Computed values

| Crystal | Space group | System | Theory | Remark | Highest Γ-point phonon frequency [1/cm] | lab value |
|---|---|---|---|---|---|---|
| ordered InP0.6As0.4 | No. 44 | - | GFN1-xTB (tight binding) | without LO-TO splitting | 345 | - |
| WNbO4 | Cmmm | +1.5% biaxial strain in the (001) plane | PET-MAD-S 1.6 (machine-learned potential) | without LO-TO splitting | 626 | - |
| WSnC2 | No. 156 | - | PET-OMat-S (machine-learned potential) | without LO-TO splitting | 600 | - |
| Cd3Hg3Zn2Se8 | No. 35 | ε_biax = +0.8% in the (001) plane | Stillinger-Weber (force field) | without LO-TO splitting | 294 | - |
| γ-GaSe | R3m | +0.75% biaxial strain in the (0001) plane | MACE-MPA-0+D3(BJ) (machine-learned potential) | without LO-TO splitting | 289 | unstrained GaSe (γ, R3m): highest zone-centre phonon = 307.4 cm⁻¹ (single crystal, 298 K, A1 mode, Raman scattering) |
| TiSi2O6 | No. 21 | ε_biax = +0.75% in the (001) plane | DFT-PBEsol | without LO-TO splitting | 1140 | - |
| Sc2PBr | P4/mmm | at 4 GPa | DFT-PBE | without LO-TO splitting | 218 | - |
| Cd2ZnS3 | P3m1 | - | DFT-PBE | without LO-TO splitting | 311 | - |
| CSi3 | No. 115 | under 6 GPa pressure | DFT-PBE | without LO-TO splitting | 642 | - |
| CdI2-type PdTe2 | - | (0001) in-plane biaxial strain of -3%, no out-of-plane cell relaxation | PET-OMAD-S (machine-learned potential) | without LO-TO splitting | 196 | - |
| CuPt-ordered InGaAs2 | R3m | - | PBE+D3(BJ) | without LO-TO splitting | 251 | - |
| cubic antiperovskite Ca3PbO | - | - | DFT (LDA) | without LO-TO splitting | 315 | - |
| Mg2ZnO3 | No. 164 | -0.5% uniaxial strain parallel to [0001] | DFT (r2SCAN) | without LO-TO splitting | 637 | - |
| ZrSn3C4 | No. 215 | - | DFT (r2SCAN) | without LO-TO splitting | 701 | - |
| cubic KTaO3 | - | (001) in-plane biaxial strain of +2%, no out-of-plane cell relaxation | DFT-PBE | without LO-TO splitting | 488 | unstrained KTaO3 (Pm-3m): highest zone-centre phonon = 543 cm⁻¹ (powder, 300 K, infrared reflectivity) |
| HfF2I2 | No. 65 | under 1 GPa pressure | PET-OMAD-S+D3(BJ) (machine-learned potential) | without LO-TO splitting | 473 | - |
| LuBiSc2O6 | P4/mmm | - | DFT-PBEsol | without LO-TO splitting | 796 | - |
| Cd2SSe | P3m1 | -3% biaxial strain in the (0001) plane | MACE-MPA-0 (machine-learned potential) | without LO-TO splitting | 252 | - |
| SrMg2N2 | No. 164 | ε_biax = -2.4% in the (0001) plane | DFT-PBE | without LO-TO splitting | 488 | - |
| AlIn3PSb3 | No. 160 | - | DFT (LDA) | without LO-TO splitting | 356 | - |
| CuZn3SbO6 | No. 167 | - | MACE-MPA-0 (machine-learned potential) | without LO-TO splitting | 710 | - |
| Pb3C2Ge | No. 8 | - | MACE-MPA-0 (machine-learned potential) | without LO-TO splitting | 416 | - |
| ordered Sn0.375Si0.625 | No. 215 | +2.4% uniaxial strain parallel to [111] | MACE-MPA-0 (machine-learned potential) | without LO-TO splitting | 363 | - |
| InB3P4 | No. 215 | - | AM05 | without LO-TO splitting | 657 | - |
| Zn3Bi2 | No. 224 | - | PET-OMAD-S (machine-learned potential) | without LO-TO splitting | 139 | - |
| Cu2O | Pn-3m | -1.5% biaxial strain in the (001) plane | PET-OMat-S (machine-learned potential) | without LO-TO splitting | 633 | unstrained Cu2O (cuprite, Pn-3m): highest zone-centre phonon = 605 cm⁻¹ (single crystal, infrared reflectance with Kramers-Kronig transformation) |
| 2H-AgGaO2 | P63/mmc | -3.6% biaxial strain in the (0001) plane | PET-MAD-S 1.6+D3(BJ) (machine-learned potential) | without LO-TO splitting | 708 | unstrained AgGaO2 (3-layer polytype, R-3m): highest zone-centre phonon = 674 cm⁻¹ (powder, Raman) |
| MgSiN2 | No. 156 | ε_biax = +1.5% in the (0001) plane | DFT-PBE | without LO-TO splitting | 1012 | unstrained MgSiN2 (wurtzite-derived orthorhombic, Pna21): highest zone-centre phonon = 1026 cm⁻¹ (powder, Raman) |
| ordered Hf0.25Zr0.75O2 | No. 111 | ε_biax = -2% in the (110) plane | DFT-PBEsol | without LO-TO splitting | 719 | - |
| ordered In0.8Al0.2Sb | No. 44 | - | PET-OMAD-S (machine-learned potential) | without LO-TO splitting | 295 | - |
| IrCo2Ni | No. 11 | - | PET-OMat-S (machine-learned potential) | without LO-TO splitting | 262 | - |
| ordered Ga0.5Al0.5Bi | No. 115 | +2% [001] uniaxial strain, lateral dimensions fixed | PET-OMat-S+D3(BJ) (machine-learned potential) | without LO-TO splitting | 287 | - |